compound & symmetry & system & functional & remark & result & measured \\
\hline
AgPSe & Pnma, orthorhombic & conduction electrons & r²SCAN + SOC & The undoped crystal's own electrons and holes change the coefficient by 10 μV/K or more up to 10²⁰ per cm³ at 300 K, up to 10²¹ at 600 K and up to 10²¹ at 900 K, and the second set's often at heavier doping and lower temperature too. Those values hang on the overlap, and on giving electrons and holes the same relaxation time. r2SCAN can close a real gap. HSE06 gives these bands a gap of 0.02 eV & Seebeck coefficient at 900 K and a carrier concentration of 1e+18 cm⁻³ -38 uV/K; Seebeck coefficient at 900 K and a carrier concentration of 1e+19 cm⁻³ -39 uV/K; Seebeck coefficient at 900 K and a carrier concentration of 1e+20 cm⁻³ -48 uV/K; Seebeck coefficient at 900 K and a carrier concentration of 1e+21 cm⁻³ -63 uV/K & - \\
MgWO4 & C2/c & at 300 K & r²SCAN+rVV10 & - & Λ_median of heat-carrying phonons 26 nm; median vg of heat-carrying phonons 2.7 km s⁻¹; median relaxation time of heat-carrying phonons 8.5 ps & - \\
MgAlON & Pca2₁, orthorhombic & - & DFT-r2SCAN & without LO-TO splitting & highest optical phonon frequency at Γ 770 cm^-1 & - \\
RuAl₂ & I4/mmm, tetragonal & - & DFT-r2SCAN & - & avg. on-site spring constant k of Ru 259 N/m; avg. on-site spring constant k of Al 168 N/m & - \\
Ba₂Bi₂O₇ & Imma, orthorhombic & T = 300 K & DFT-r2SCAN & - & cutoff frequency for 50% of the phonon heat transport 40 cm^-1; cutoff frequency for 90% of the phonon heat transport 148 cm^-1 & - \\
Hf2TeS6 & C2/m & holes & HSE06 + SOC & - & Seebeck coefficient at 300 K and a carrier concentration of 1e+18 cm⁻³ 608 uV/K; Seebeck coefficient at 300 K and a carrier concentration of 1e+19 cm⁻³ 411 uV/K; Seebeck coefficient at 300 K and a carrier concentration of 1e+20 cm⁻³ 222 uV/K; Seebeck coefficient at 300 K and a carrier concentration of 1e+21 cm⁻³ 61 uV/K & - \\
Zr₂TiS₆ & C2/m, monoclinic & T = 300 K & r²SCAN+rVV10 & - & cutoff frequency for 50% of the phonon heat transport 41 cm^-1; cutoff frequency for 90% of the phonon heat transport 128 cm^-1 & - \\
Na₃AsS₃ & P2₁3, cubic & - & DFT-r2SCAN & signs depend on the cell's orientation & piezoelectric matrix element d14 (strain-charge form) 6.2 pC/N & - \\
inverse trirutile Cr2WO6 & P42/mnm & - & PBEsol+U & without LO-TO splitting & highest optical phonon frequency at Γ 843 cm^-1 & - \\
ZnGaCrO4 & Imma & - & r²SCAN+U & - & mean vibrational wavenumber of the Zn sublattice 191 cm^-1; mean vibrational wavenumber of the Ga sublattice 239 cm^-1; mean vibrational wavenumber of the Cr sublattice 329 cm^-1; mean vibrational wavenumber of the O sublattice 488 cm^-1 & - \\
MgSc₂SnO₆ & R3, rhombohedral & - & DFT-r2SCAN & - & elastic tensor component C11 306 GPa; elastic tensor component C12 141 GPa; elastic tensor component C13 104 GPa; elastic tensor component C33 254 GPa; elastic tensor component C44 84.1 GPa; elastic tensor component C14 10.8 GPa & - \\
Sc₃IrZn₃Ge₂ & P6̄2m, hexagonal & - & PBEsol + SOC & - & ρ (I ∥ a) at 300 K 48 micro-ohm cm; ρc(300 K) 58 micro-ohm cm & - \\
CsDyZnSe3 & Cmcm & at 300 K & r²SCAN+rVV10 & - & cutoff frequency for 50% of the phonon heat transport 40 cm^-1; cutoff frequency for 90% of the phonon heat transport 104 cm^-1 & - \\
KAgTe & P6₃/mmc, hexagonal & T = 300 K & r²SCAN+rVV10 & - & lattice thermal conductivity along the a axis 1.7 W/m·K; κL,b 1.7 W/m·K; c-axis phonon thermal conductivity kph 0.73 W/m·K & - \\
Ba5Sb4 & Cmce & - & r²SCAN and r²SCAN+rVV10 & - & high-frequency dielectric constant 9.68; phonon contribution to the static permittivity 8.86; optical refractive index 3.11; optical anisotropy Δn 0.004; sub-bandgap reflectance 0.264; clamped-ion polarisability 65.0 Å³ per formula unit & - \\
Ti₃Ni₂₀B₆ & Fm3̄m, cubic & - & DFT-r2SCAN & - & Tc (μ* = 0.10) 0.16 K; Tc (μ* = 0.16) 0.00 K & - \\
WS2 & P-6m2 & - & r²SCAN+rVV10 and r²SCAN & - & average LO phonon energy 45 meV & - \\
SrMn2Sb2 & P-3m1 & - & r²SCAN+rVV10 and HSE06 & - & static dielectric constant κ 13.0 & - \\
MgPt(BO₃)₂ & R3̄, rhombohedral & T = 300 K & DFT-r2SCAN & - & cutoff frequency for 50% of the phonon heat transport 98 cm^-1; cutoff frequency for 90% of the phonon heat transport 220 cm^-1 & - \\
Ba₂GaGeN & P2₁/m, monoclinic & - & HSE06 + SOC & - & undoped electrical conductivity over relaxation time along the best-conducting direction at 300 K 0.0069 ×10¹⁸ per Ω m s; undoped electrical conductivity over relaxation time along the best-conducting direction at 600 K 0.66 ×10¹⁸ per Ω m s; undoped electrical conductivity over relaxation time along the best-conducting direction at 900 K 3.7 ×10¹⁸ per Ω m s; undoped conductivity-to-relaxation-time ratio in the second most conductive principal direction at 300 K 0.0016 ×10¹⁸ per Ω m s; undoped conductivity-to-relaxation-time ratio in the second most conductive principal direction at 600 K 0.15 ×10¹⁸ per Ω m s; undoped conductivity-to-relaxation-time ratio in the second most conductive principal direction at 900 K 0.83 ×10¹⁸ per Ω m s & - \\
Ag₂HgGeTeSe₃ & Cm, monoclinic & - & r²SCAN+rVV10 & - & mean vibrational wavenumber of the Ag sublattice 75 cm^-1; mean vibrational wavenumber of the Hg sublattice 53 cm^-1; mean vibrational wavenumber of the Ge sublattice 187 cm^-1; mean vibrational wavenumber of the Te sublattice 109 cm^-1; mean vibrational wavenumber of the Se sublattice 145 cm^-1 & - \\
Ba₂InSbSe₅ & Cmc2₁, orthorhombic & - & r²SCAN + SOC & The undoped crystal's own electrons and holes change the coefficient by 10 μV/K or more up to 10¹⁸ per cm³ at 900 K, and the second set's often at heavier doping and lower temperature too. Those values hang on the gap, and on giving electrons and holes the same relaxation time. r2SCAN usually makes a gap too narrow. HSE06 gives these bands a gap of 1.45 eV & intrinsic σ/τ along the a axis at 600 K 0.00017 ×10¹⁸ per Ω m s; intrinsic σ/τ along the a axis at 900 K 0.014 ×10¹⁸ per Ω m s; b-axis electrical conductivity per relaxation time σ/τ of the undoped material at 600 K 2.7e-05 ×10¹⁸ per Ω m s; b-axis electrical conductivity per relaxation time σ/τ of the undoped material at 900 K 0.0013 ×10¹⁸ per Ω m s; intrinsic c-axis conductivity per unit relaxation time (σc/τ) at T = 600 K 8.1e-05 ×10¹⁸ per Ω m s; intrinsic c-axis conductivity per unit relaxation time (σc/τ) at T = 900 K 0.0051 ×10¹⁸ per Ω m s & - \\
SrAg2SnSe4 & I222 & - & HSE06 + SOC & - & intrinsic c-axis conductivity per unit relaxation time (σc/τ) at T = 300 K 2.6e-06 ×10¹⁸ per Ω m s; intrinsic c-axis conductivity per unit relaxation time (σc/τ) at T = 600 K 0.0030 ×10¹⁸ per Ω m s; intrinsic c-axis conductivity per unit relaxation time (σc/τ) at T = 900 K 0.041 ×10¹⁸ per Ω m s & - \\
BaYAgTe3 & Cmcm & holes & HSE06 + SOC & - & Seebeck coefficient at 300 K and a carrier concentration of 1e+18 cm⁻³ 361 uV/K; Seebeck coefficient at 300 K and a carrier concentration of 1e+19 cm⁻³ 180 uV/K; Seebeck coefficient at 300 K and a carrier concentration of 1e+20 cm⁻³ 79 uV/K; Seebeck coefficient at 300 K and a carrier concentration of 1e+21 cm⁻³ 21 uV/K & - \\
Ba(OH)Br·2H₂O & P4/nmm, tetragonal & - & r²SCAN and r²SCAN+rVV10 & - & static dielectric constant κ 6.8 & - \\
CaAgP & P6̄2m, hexagonal & - & r²SCAN + SOC & The undoped crystal's own electrons and holes change the coefficient by 10 μV/K or more up to 10¹⁸ per cm³ at 300 K, up to 10¹⁹ at 600 K and up to 10¹⁹ at 900 K, and the second set's often at heavier doping and lower temperature too. Those values hang on the gap, and on giving electrons and holes the same relaxation time. r2SCAN usually makes a gap too narrow. HSE06 gives these bands a gap of 0.18 eV & undoped thermopower at 300 K with ∇T along a -13 uV/K; undoped thermopower at 600 K with ∇T along a -40 uV/K; undoped thermopower at 900 K with ∇T along a -50 uV/K; intrinsic Scc(300 K) 26 uV/K; intrinsic Scc(600 K) 45 uV/K; intrinsic Scc(900 K) 56 uV/K & - \\
SrCaMo₂O₈ & I4̄m2, tetragonal & conduction electrons & HSE06 + SOC & - & highest power factor normalised by the relaxation time at 300 K 4.4 ×10¹⁰ W/(m K² s); highest power factor normalised by the relaxation time at 600 K 11 ×10¹⁰ W/(m K² s); highest power factor normalised by the relaxation time at 900 K 18 ×10¹⁰ W/(m K² s) & - \\
A15 V₃Sb & - & - & DFT-r2SCAN & - & ħΩ_p 1.8 eV; rms Fermi velocity 0.20 ×10⁶ m/s; D(EF) including both spins 0.46 per eV per atom; Eliashberg coupling constant λ 0.47; electron–phonon transport coupling constant λtr 0.44; λtr-weighted median phonon energy 29 meV & - \\
GeNb(PO4)3 & R3c & - & DFT-r2SCAN & - & E_form -2.40 eV/atom & - \\
Magnéli phase Ti₈O₁₅ & - & - & DFT-HSE06 & - & high-frequency dielectric constant 6.78; optical refractive index 2.60; optical anisotropy Δn 0.648; sub-bandgap reflectance 0.198; clamped-ion polarisability 38.4 Å³ per formula unit & - \\
Au₃P₁₁ & Cm, monoclinic & T = 300 K & DFT-r2SCAN & - & Λ_median of heat-carrying phonons 3.5 nm; median vg of heat-carrying phonons 1.6 km s⁻¹; median relaxation time of heat-carrying phonons 2.0 ps & - \\
triclinic CoV₂O₆ & - & - & r²SCAN+U & - & total magnetic moment per atom 0.33 μB/atom & saturation moment per atom 0.3222 μB (powder, in a saturating field, 2 K, magnetisation isotherm) \\